Simulation summary

Within HSE06, rhombohedral BaSrBiAsO6 (R3, no. 146) is found to have a unit-cell parameter a of 5.863 Å, a lattice parameter c of 14.10 Å, a density of 7.179 g cm⁻³ and a mean nearest-neighbour distance of 2.059 Å. monoclinic silicon (C2/m, no. 12) was studied in r2SCAN, where its unit-cell parameter a equals 13.83 Å, its unit-cell edge length b equals 3.846 Å, its lattice parameter c equals 6.332 Å, its density equals 2.231 g cm⁻³, its mean nearest-neighbour distance equals 2.338 Å and its lattice parameter β (conventional cell) equals 96.79 degrees. Experiment gives Si (α) a density of 2.33 g/cm³ (298 K). Within r2SCAN, rhombohedral Hg3ZnSe4 (R3m, no. 160) ((11-20)-plane biaxial strain: +1%) is found to have a unit-cell parameter a of 4.291 Å, a lattice parameter c of 42.63 Å, a density of 7.278 g cm⁻³, a mean nearest-neighbour distance of 2.596 Å, a min. Hg–1NN distance of 2.658 Å and a longest center-to-vertex distance in the Hg coordination polyhedron of 2.673 Å. Within r2SCAN, PbSn (R-3m) is found to have a unit-cell parameter a of 4.787 Å, a lattice parameter c of 46.83 Å, a density of 6.987 g cm⁻³, a mean nearest-neighbour distance of 2.907 Å, a min. Sn–1NN distance of 2.844 Å and a longest center-to-vertex distance in the Sn coordination polyhedron of 2.933 Å. MgHgTe2 (C2/m) was studied in PBEsol (remark: doubtful), where its unit-cell parameter a equals 7.861 Å and its lattice parameter c equals 7.035 Å. tetragonal ScPtPdZn (I-4m2, no. 119) was studied in r2SCAN, where its unit-cell parameter a equals 4.127 Å, its lattice parameter c equals 7.336 Å, its density equals 10.95 g cm⁻³ and its mean nearest-neighbour distance equals 2.761 Å. trigonal NaInSe2 (P-3m1, no. 164) ((0001)-plane biaxial strain: -2%) was studied in r2SCAN, where its unit-cell parameter a equals 3.901 Å, its lattice parameter c equals 7.127 Å, its density equals 5.229 g cm⁻³, its mean nearest-neighbour distance equals 2.814 Å, its min. In–1NN distance equals 2.751 Å and its longest center-to-vertex distance in the In coordination polyhedron equals 2.751 Å. Within r²SCAN+D3(BJ), monoclinic HfPtSe2Te2 (Cm, no. 8) is found to have a unit-cell parameter a of 6.679 Å, a unit-cell edge length b of 3.859 Å, a lattice parameter c of 12.08 Å, a density of 8.394 g cm⁻³, a mean nearest-neighbour distance of 2.666 Å and an average distance between Hf and its 6 nearest neighbours of 2.775 Å. Within PBEsol, cubic LaYAgZn (F-43m, no. 216) is found to have a unit-cell parameter a of 7.305 Å, a density of 6.833 g cm⁻³ and a mean nearest-neighbour distance of 3.163 Å. Within HSE06, La3Au3SbAs2H3 (R3) is found to have a unit-cell parameter a of 7.657 Å, a lattice parameter c of 13.78 Å, a density of 9.132 g cm⁻³ and a mean nearest-neighbour distance of 2.187 Å. Within r2SCAN, monoclinic Sr2RuCdO6 (C2/m, no. 12) is found to have a unit-cell parameter a of 9.846 Å, a unit-cell edge length b of 5.693 Å, a lattice parameter c of 5.828 Å, a density of 5.992 g cm⁻³, a mean nearest-neighbour distance of 2.062 Å and a lattice parameter β (conventional cell) of 124.7 degrees. Within r2SCAN, hexagonal MnCoGe (P63/mmc, no. 194) is found to have a unit-cell parameter a of 4.068 Å, a lattice parameter c of 5.323 Å, a density of 8.120 g cm⁻³ and a mean nearest-neighbour distance of 2.453 Å. When MnCoGe (P63/mmc) is measured, a = 4.087, c = 5.316 Å (hexagonal Ni2In-type, X-ray diffraction). tetragonal vanadium monoxide (P4/nmm, no. 129) was studied in PBEsol, where its unit-cell parameter a equals 2.797 Å, its lattice parameter c equals 4.436 Å, its density equals 6.405 g cm⁻³, its mean nearest-neighbour distance equals 2.037 Å, its min. O–1NN distance equals 2.037 Å and its longest center-to-vertex distance in the O coordination polyhedron equals 2.118 Å. When VO (NaCl structure, Fm-3m) is measured, the density is 5.6 g/cm³ (about 15% Schottky vacancies, pyknometry). Within r2SCAN, C15 NbCr2 (Fd-3m) is found to have a unit-cell parameter a of 6.914 Å, a density of 7.914 g cm⁻³, a mean nearest-neighbour distance of 2.585 Å and an average distance between Cr and its 6 nearest neighbours of 2.444 Å. As measured, it has a = 6.99 Å and a density of 7.76 g/cm³. tetragonal BaFeRhP2 (I-4m2, no. 119) (uniaxially strained by +1% along [001]) was studied in r2SCAN, where its unit-cell parameter a equals 3.867 Å, its lattice parameter c equals 12.72 Å, its density equals 6.252 g cm⁻³, its mean nearest-neighbour distance equals 2.491 Å, its min. Ba–1NN distance equals 3.384 Å and its longest center-to-vertex distance in the Ba coordination polyhedron equals 4.365 Å. zinc-blende SiGe (F-43m, no. 216) was studied in r2SCAN, where its unit-cell parameter a equals 5.543 Å, its density equals 3.927 g cm⁻³, its mean nearest-neighbour distance equals 2.400 Å and its shortest Si nearest-neighbor distance equals 2.400 Å. orthorhombic BaAg2AlS4 (I222, no. 23) was studied in r2SCAN, where its unit-cell parameter a equals 6.718 Å, its unit-cell edge length b equals 6.913 Å, its lattice parameter c equals 7.900 Å, its density equals 4.601 g cm⁻³ and its mean nearest-neighbour distance equals 2.430 Å. cubic FrCsPb2F6 (Fm-3m, no. 225) ((111)-plane biaxial strain: -0.8%) was studied in HSE06, where its unit-cell parameter a equals 9.734 Å, its density equals 6.369 g cm⁻³, its mean nearest-neighbour distance equals 2.631 Å, its min. Pb–1NN distance equals 2.434 Å, its longest center-to-vertex distance in the Pb coordination polyhedron equals 2.434 Å and its strain perpendicular to the (111) plane equals 0.963 %. Within r2SCAN, monoclinic GaAlB2N4 (Pm, no. 6) is found to have a unit-cell parameter a of 4.622 Å, a unit-cell edge length b of 2.828 Å, a lattice parameter c of 5.038 Å, a density of 4.397 g cm⁻³, a mean nearest-neighbour distance of 1.666 Å and a lattice parameter β (conventional cell) of 90.15 degrees. Au3Zn2Al (Cmmm) (at 10 GPa) was studied in r2SCAN, where its unit-cell parameter a equals 4.396 Å, its unit-cell edge length b equals 13.18 Å, its lattice parameter c equals 3.062 Å, its density equals 14.01 g cm⁻³, its mean nearest-neighbour distance equals 2.661 Å and its min. Au–1NN distance equals 2.642 Å. triclinic Li2MgGeSe3S (P1, no. 1) was studied in r2SCAN, where its unit-cell parameter a equals 5.841 Å, its unit-cell edge length b equals 5.883 Å, its lattice parameter c equals 6.829 Å, its density equals 3.355 g cm⁻³ and its mean nearest-neighbour distance equals 2.366 Å. Within r²SCAN+D3(BJ), rhombohedral Sb2S2Te (R-3m, no. 166) is found to have a unit-cell parameter a of 4.019 Å, a lattice parameter c of 28.70 Å, a density of 5.401 g cm⁻³, a mean nearest-neighbour distance of 2.772 Å, a min. Sb–1NN distance of 2.684 Å and a longest center-to-vertex distance in the Sb coordination polyhedron of 2.684 Å. Ag3Ga (Pm-3m) was studied in r2SCAN, where its unit-cell parameter a equals 4.075 Å, its density equals 9.649 g cm⁻³, its mean nearest-neighbour distance equals 2.882 Å, its min. Ga–1NN distance equals 2.882 Å and its longest center-to-vertex distance in the Ga coordination polyhedron equals 2.882 Å. orthorhombic gallium(III) sulfide (Imm2, no. 44) ((001)-plane biaxial strain: +0.5%) was studied in r2SCAN, where its unit-cell parameter a equals 3.692 Å, its unit-cell edge length b equals 11.18 Å, its lattice parameter c equals 5.326 Å, its density equals 3.559 g cm⁻³, its mean nearest-neighbour distance equals 2.250 Å and its min. S–1NN distance equals 2.204 Å. In the lab, unstrained Ga2S3 (monoclinic, wurtzite superstructure, Cc) shows a density of 3.77 g/cm³. Within r2SCAN, rhombohedral BAl3Sb4 (R3m, no. 160) (pressure: 1 GPa) is found to have a unit-cell parameter a of 4.187 Å, a lattice parameter c of 41.56 Å, a density of 4.569 g cm⁻³, a mean nearest-neighbour distance of 2.514 Å, a min. Al–1NN distance of 2.607 Å and a longest center-to-vertex distance in the Al coordination polyhedron of 2.663 Å. tetragonal GaAl2P2As (I-4m2, no. 119) was studied in r2SCAN, where its unit-cell parameter a equals 3.912 Å, its lattice parameter c equals 16.60 Å, its density equals 3.406 g cm⁻³, its mean nearest-neighbour distance equals 2.385 Å, its min. P–1NN distance equals 2.375 Å and its longest center-to-vertex distance in the P coordination polyhedron equals 2.379 Å. MnFe2Ni (P4/mmm) (at 2.5 GPa) was studied in r2SCAN, where its unit-cell parameter a equals 3.527 Å, its lattice parameter c equals 3.886 Å, its density equals 7.740 g cm⁻³, its mean nearest-neighbour distance equals 2.494 Å and its mean Mn-site bond distance (CN = 12) equals 2.581 Å. Within PBEsol, rhombohedral K4CdAs2 (R-3m, no. 166) is found to have a unit-cell parameter a of 5.737 Å, a lattice parameter c of 27.64 Å, a density of 2.647 g cm⁻³ and a mean nearest-neighbour distance of 2.977 Å. Experiment gives K4CdAs2 (R-3m) a = 5.797, c = 27.724 Å (diffraction). Within r2SCAN, hexagonal CaAlAsO (P63mc, no. 186) is found to have a unit-cell parameter a of 3.900 Å, a lattice parameter c of 11.30 Å, a density of 3.524 g cm⁻³ and a mean nearest-neighbour distance of 2.078 Å. w-BN (P63mc) (-0.5% biaxial strain in the (11-20) plane) was studied in r2SCAN, where its unit-cell parameter a equals 2.538 Å, its lattice parameter c equals 4.191 Å, its density equals 3.516 g cm⁻³, its mean nearest-neighbour distance equals 1.555 Å, its min. N–1NN distance equals 1.555 Å and its longest center-to-vertex distance in the N coordination polyhedron equals 1.570 Å. In experiments on unstrained BN (wurtzite, P63mc), a = 2.555, c = 4.21 Å (298 K) and the density is 3.48 g/cm³ (300 K). ScMo5 (Cmmm) was studied in r2SCAN, where its unit-cell parameter a equals 4.464 Å, its unit-cell edge length b equals 9.681 Å, its lattice parameter c equals 4.500 Å, its density equals 8.960 g cm⁻³ and its mean nearest-neighbour distance equals 2.711 Å. Within PBEsol, tetragonal Sr2IrNiO6 (I4/m, no. 87) is found to have a unit-cell parameter a of 5.467 Å, a lattice parameter c of 7.908 Å, a density of 7.336 g cm⁻³ and a mean nearest-neighbour distance of 2.063 Å.